Computed values

Within r²SCAN, GdAu2 in Fddd, #70 is found to have a net magnetic moment of 2.46 μB/atom.

CsBeVS4 in I-4 was studied in r2SCAN+rVV10, where its formation energy equals -1.20 eV/atom.

KSH (potassium hydrosulfide) in P2_1/m, #11 was studied in the RPA on formation and cohesion (on PBEsol's orbitals), where its formation energy by the RPA equals -0.91 eV per atom and its cohesive energy by the RPA equals 2.87 eV per atom. Experiment gives KSH (R-3m) a formation enthalpy of -265.1 kJ/mol (298 K).

KZnAs in I41md was studied in r2SCAN+rVV10, where its volume equals 24.4 Å³/atom. In the lab, KZnAs (P63/mmc) shows a volume of 26.43 Å³/atom (diffraction).

Within HSEsol, KCdInAs2 in I-4m2, #119 is found to have a calculated least direct gap of 0.49 eV, a density of 5.08 g/cm³ and an energy above competing phases of 61 meV/atom.

Tl2VCl5 in P4/mmm was studied in r2SCAN+U, where its volume equals 29.2 Å³/atom.

Fe2Ga9 in I4/mmm was studied in GGA-PBE, where its density equals 6.50 g/cm³, its energy above competing phases equals 173 meV/atom, its cohesive energy equals 3.04 eV/atom and its states at Fermi level equals 0.44 per eV per atom.

Within r²SCAN, FeCoRuP in P4/nmm, #129 is found to have a density of 8.62 g/cm³, an energy above competing phases of 261 meV/atom, a cohesive energy of 4.93 eV/atom and a states at Fermi level of 0.37 per eV per atom.